Calculated properties

Formula, Symmetry, Functional, Remark, V/N [Å³ per atom], experiment
Ta3N5, Cmcm, RPBE, -, 13.2, volume = 12.73 Å³/atom (diffraction)
sodium sulphite (Na2SO3), #147, "PET-MAD (a learned potential that was trained on r²SCAN), at its own relaxed structure and not DFT's", -, 12.8, volume = 13.10 Å³/atom (diffraction)
KZn4(BO3)3, #13, revPBE, -, 13.8, volume = 12.70 Å³/atom (diffraction)
K3Nb2AsSe11, #9, BEEF-vdW, -, 30.3, volume = 27.76 Å³/atom (diffraction)
Nowotny–Juza lithium zinc phosphide, -, BEEF-vdW, -, 16.0, volume = 16.08 Å³/atom (diffraction)
Li2MoO4, R-3, vdW-DF3-opt2, -, 13.5, "volume = 13.49 Å³/atom (150 K, diffraction)"
L21 Ni2ZrAl, -, OFR2, -, 14.0, -
fergusonite lanthanum orthoniobate, #15, RPBE, -, 14.9, volume = 13.85 Å³/atom (diffraction)
CsHoZnTe3, #63, DFT-PBE, -, 37.4, "volume = 35.31 Å³/atom (153 K, diffraction)"
AgInTe2, I-42d, vdW-DF3-opt2, -, 33.9, volume = 33.02 Å³/atom (diffraction)
LaAu2Ge2, #139, revTPSS, -, 20.4, -
C15 YRh2, -, SCAN, -, 17.4, volume = 17.56 Å³/atom (diffraction)
alpha-iron tetraphosphide, -, vdW-DF2, -, 16.0, FeP4 (C2221): volume = 14.13 Å³/atom (diffraction)
chromium trichloride (CrCl3), #12, DFT-r2SCAN, -, 23.7, CrCl3 (P3212): volume = 22.60 Å³/atom (diffraction)
Fe3Al2Si3O12, #230, rVV10, -, 9.9, "volume = 9.54 Å³/atom (100 K, diffraction)"
rock-salt barium monoxide, -, rVV10, -, 21.7, -
barium chromate(VI) (BaCrO4), #62, DFT-r2SCAN, -, 15.4, volume = 15.38 Å³/atom (diffraction)
hcp yttrium, -, DFT-HSE06, -, 34.0, volume = 33.79 Å³/atom (diffraction)
Heusler LiPd2Ge, #225, LAK, -, 14.5, -
InPS4, #82, BEEF-vdW, -, 26.4, volume = 23.87 Å³/atom (diffraction)
orthorhombic perovskite silver niobium oxide, #57, vdW-DF3-opt2, -, 12.2, "volume = 12.15 Å³/atom (292 K, diffraction)"
La-4310 (La4Ni3O10), #64, PBE0, -, 12.2, volume = 12.16 Å³/atom (diffraction)
LaPd2As2, I4/mmm, AM05, -, 18.9, -
CsCl-type caesium bromide, -, MS2, -, 40.4, -
rutile osmium(IV) oxide, -, DFT-HSE06, -, 10.7, volume = 10.75 Å³/atom (diffraction)
Mn3O4, I41/amd, revPBE+D3, D3 may have made this false, 11.1, volume = 11.21 Å³/atom (diffraction)
rock-salt thorium nitride, -, BEEF-vdW, -, 17.4, volume = 17.07 Å³/atom (diffraction)
NaSc(SeO3)2, Pnma, PBE0, -, 14.5, "volume = 14.24 Å³/atom (298 K, diffraction)"
Ba2V2Te2O11, #11, DFT-r2SCAN, -, 16.3, "volume = 16.18 Å³/atom (293 K, diffraction)"
Cs2CdGe3S8, #19, optB88-vdW, -, 28.3, "volume = 28.32 Å³/atom (293 K, diffraction)"
SrTa2O6, Pnma, DFT-HSE06, -, 13.2, volume = 13.12 Å³/atom (diffraction)
InSb2S4Cl, #12, LAK, -, 26.3, "volume = 24.32 Å³/atom (293 K, diffraction)"